trigonal arsenic triselenide in P$\bar{3}$m1, biaxially strained by +0.8% in the (0001) plane by optB86b-vdW -> mean atomic volume 23.8 Å³ per atom [measured: unstrained As2Se3 (P21/c): volume 25.93 Å³/atom (diffraction)]